With DFT-PBE, we obtain for KSrCO₃F (space group No. 187) (+3% isotropic strain within the (112̄0) plane) a V/N of 17 A^3/atom. In the lab, unstrained KSrCO3F (P-6m2) shows a volume of 16.07 Å³/atom (293 K, diffraction).